According to SevenNet-l3i5 (machine-learned potential), TiAlSb2 in P-4m2 has an elastic stiffness c44 of 13.42 GPa, a Poisson's ratio (Hill) of 0.409, a longitudinal wave velocity of the polycrystalline aggregate of 3.755 km/s, a polycrystalline shear wave velocity of 1.471 km/s and a Debye characteristic temperature from elastic data of 158.1 K. According to PET-OMat-S (machine-learned potential), RuNiSi4 in R-3m has an elastic stiffness c44 of 36.71 GPa, a Poisson's ratio (Hill) of 0.401, a longitudinal wave velocity of the polycrystalline aggregate of 6.060 km/s, a polycrystalline shear wave velocity of 2.464 km/s and a Debye characteristic temperature from elastic data of 341.9 K. According to DFT (LDA), HgZnSeTe in R3m (remark: doubtful) has an elastic stiffness c44 of 17.23 GPa, a Poisson's ratio (Hill) of 0.344, a longitudinal wave velocity of the polycrystalline aggregate of 3.409 km/s, a polycrystalline shear wave velocity of 1.664 km/s and a Debye characteristic temperature from elastic data of 184.1 K. At the PET-OMat-S (machine-learned potential) level, Rb3ZnCl5 in I4/mcm shows an elastic stiffness c44 of 9.21 GPa. In experiments on LaS (Fm-3m), the Debye temperature is 276 K (calorimetric, low-temperature specific heat). At the DFT-PBE level, rock-salt LaS in Fm-3m shows an elastic stiffness c44 of 23.51 GPa, a Poisson's ratio (Hill) of 0.285, a longitudinal wave velocity of the polycrystalline aggregate of 4.917 km/s, a polycrystalline shear wave velocity of 2.696 km/s and a Debye characteristic temperature from elastic data of 304.5 K. At the PET-OMat-S (machine-learned potential) level, LaNiLi in P-62m shows an elastic stiffness c44 of 22.22 GPa, a Poisson's ratio (Hill) of 0.321, a longitudinal wave velocity of the polycrystalline aggregate of 3.525 km/s, a polycrystalline shear wave velocity of 1.812 km/s and a Debye characteristic temperature from elastic data of 221.0 K. According to PET-OMat-S (machine-learned potential), InGaAlP3 in P3m1 has an elastic stiffness c44 of 35.36 GPa. According to PET-OMat-S (machine-learned potential), TaTiSi2 in R-3m has an elastic stiffness c44 of 89.37 GPa, a Poisson's ratio (Hill) of 0.372, a longitudinal wave velocity of the polycrystalline aggregate of 4.971 km/s, a polycrystalline shear wave velocity of 2.241 km/s and a Debye characteristic temperature from elastic data of 293.9 K. According to PET-OMAD-S (machine-learned potential), PbWS4 in I41/a has an elastic stiffness c44 of 11.72 GPa, a Poisson's ratio (Hill) of 0.364, a longitudinal wave velocity of the polycrystalline aggregate of 3.136 km/s, a polycrystalline shear wave velocity of 1.448 km/s and a Debye characteristic temperature from elastic data of 167.2 K. Experiment gives AlScO3 (perovskite, Pnma) a longitudinal speed of sound of 10.08 km/s (isotropic aggregate) and a transverse speed of sound of 5.72 km/s (isotropic aggregate value). According to DFT-PBEsol, AlScO3 in Pm-3m has an elastic stiffness c44 of 129.8 GPa, a Poisson's ratio (Hill) of 0.234, a longitudinal wave velocity of the polycrystalline aggregate of 9.695 km/s, a polycrystalline shear wave velocity of 5.711 km/s and a Debye characteristic temperature from elastic data of 892.9 K. According to MACE-MPA-0 (machine-learned potential), Mn2Ni4TlGa in R-3m has an elastic stiffness c44 of 43.71 GPa, a Poisson's ratio (Hill) of 0.362, a longitudinal wave velocity of the polycrystalline aggregate of 4.318 km/s, a polycrystalline shear wave velocity of 2.005 km/s and a Debye characteristic temperature from elastic data of 282.6 K. At the revPBE+D3 level, indium(II) telluride (InTe) in P-6m2 shows an elastic stiffness c44 of 14.96 GPa.